When benitoite-type BaTiSi3O9 is calculated with DFT-r2SCAN, the formation energy is -3.20 eV/atom. When Ba2P2S6 in P21/c is calculated with r²SCAN+rVV10, the calculated band gap is 3.55 eV. Measurements on Ba2P2S6 (P21/c) find a band gap of 4.3 eV (powder, 295 K, UV-vis diffuse reflectance). When Pr1 Rh2 Zn9 in I41/amd is calculated with r²SCAN+rVV10, the density is 8.39 g/cm³, the energy above competing phases is 5 meV/atom and the states at Fermi level is 0.43 per eV per atom. When the (11-21) Pd2 Sr1 Zn3 surface in P6/mmm is calculated with DFT-r2SCAN (remark: on (11−21), S next to Sr and Zn, H to Pd and Zn), the energy of H2S's fragments side by side in r2SCAN is -1.43 eV.